Simulation summary

With rev-vdW-DF2, we obtain for a sheet of GeBiSbTe4 (remark: doubtful) an ionization energy of 5.37 eV.

Calculations on NiPtFe2 [P4/mmm] (3 + 3 superlattice) with DFT (PBE) yield a calculated band gap of 0.00 eV.

With DFT (PBE), we obtain for face-centered cubic lead a Drude plasma energy (mean over directions) of 9.429 eV and a resistivity times mean free path, ρλ (mean over directions) of 8.038 10⁻¹⁶ Ω m². When it is measured, the plasma energy is 7.36 eV (Drude fit by eye to infrared optical constants).

Calculations on Sc2TaNbAuAg [Cm] (1 + 1 superlattice) with DFT (PBEsol) (remark: doubtful: it includes the strain energy of another functional's geometry) yield a formation energy of -0.09 eV per atom.

With r2SCAN meta-GGA, we obtain for PdPtGeSi [No. 26] (1/1 SL) a volume of 15.7 Å³ per atom.

Calculations on ferroelectric lithium tantalate [No. 161] with RPBE yield an electron effective mass of 1.01 electron masses.

Calculations on MnFeNi2Ge2 [No. 164] (1/1 SL) with DFT (PBE) yield a density of 8.306 g/cm³, a mean distance to the nearest neighbour of 2.436 Å, a lattice constant a of 4.076 Å, a lattice constant c of 5.189 Å, a mean distance from Fe to its 14 nearest neighbours of 2.669 Å and a mean distance from Mn to its 14 nearest neighbours of 2.680 Å.

Calculations on a sheet of indium(III) sulfide with PBE+D3(BJ) yield an electron affinity of 5.77 eV.

With PET-OMat-S (machine-learned potential), we obtain for EuIn2Si2 [No. 99] a volume of 29.2 Å³ per atom.

Calculations on a sheet of Ti2Te2P (two monolayers stacked with a 180° twist, tellurium above tellurium) with rev-vdW-DF2 yield a work function of 5.14 eV.

With DFT (PBE), we obtain for MoWGe2Si2 [No. 65] (1/1 SL) a formation energy of -0.20 eV per atom.

Calculations on EuCd2SbAs [No. 164] (2/2 SL) with MACE-MPA-0 (machine-learned potential) yield an elastic constant C44 of 12.72 GPa.

Calculations on CoPtGeSi [No. 99] with DFT (PBEsol) yield a volume of 13.4 Å³ per atom.

Calculations on HgZnSeS [R3m] (1 + 1 superlattice) with DFT (PBE) yield a formation energy of -0.40 eV per atom.

Calculations on CsRbO2 [No. 47] (2/2 SL) with DFT (PBEsol) yield a hole mass (harmonic mean over directions) of 2.192 m_e.

With rev-vdW-DF2, we obtain for TaMoS4 [No. 187] a volume of 18.7 Å³ per atom.

With PBEsol+D3, we obtain for a sheet of BiSbSe2Te (bilayer, 0° twist, Se atop Se) an electron affinity of 4.81 eV.

With r2SCAN+rVV10, we obtain for a sheet of tungsten disulfide (two monolayers stacked with a 180° twist, sulfur above sulfur) a lattice constant a of 3.172 Å, a mean distance to the nearest neighbour of 2.408 Å, a height between the outermost atoms of 9.951 Å and a spacing of the two layers' centres of 6.824 Å.

Calculations on a sheet of cobalt ditelluride (bilayer, 0° twist, Te atop Te) with rev-vdW-DF2 yield a lattice constant a of 3.731 Å, a mean distance to the nearest neighbour of 2.533 Å, a height between the outermost atoms of 8.733 Å and a spacing of the two layers' centres of 6.011 Å.

With MACE-MPA-0 (machine-learned potential), we obtain for Ti2TaNbMo4 [No. 10] (1/1 SL) a formation energy of -0.08 eV per atom.

Calculations on RbNaLi2Se4 [P-6m2] (3 + 3 superlattice) with PBE+D3(BJ) (remark: doubtful: it includes the strain energy of another functional's geometry) yield a formation energy of -0.72 eV per atom.

Calculations on Mn2Fe2Pt2CoNi [No. 6] (1/1 SL) with LDA (VWN) yield a spin polarisation near the Fermi level of -4.75 % and a largest spin moment on one atom of 2.492 μB.

With r2SCAN meta-GGA, we obtain for Ti2CuRuNi2Al2 [P4mm] (1 + 1 superlattice) a density of states within about 0.4 eV of the Fermi level of 0.539 states/eV per atom, a spin polarisation near the Fermi level of 13.97 % and a largest spin moment on one atom of 0.357 μB.

With SevenNet-0 (machine-learned potential), we obtain for ZnCdO2 [No. 123] a formation energy of -1.10 eV per atom.